Within DFT-PBE, SnPtS4 [P2/m] is found to have an average electron effective mass of 0.53 mₑ. Within DFT-PBEsol, Sr₂CoVO₆ [P4/mmm, no. 123] is found to have a cell parameter a of 3.805 Å, a cell parameter along the c axis of 7.542 Å, a density ρ of 5.796 g/cm^3 and a mean NN distance of 2.025 Å. Ti₂WRu₃ [Cmmm, no. 65] (-1% uniaxial strain parallel to [100]) was studied in DFT-PBE, where its calculated VBM–CBM gap equals 0.00 eV. Within DFT-PBEsol, L10 FeNi [P4/mmm] is found to have a mean atomic volume of 10.8 A^3/atom. Measurements on FeNi (P4/mmm) find a volume of 11.49 Å³/atom (diffraction).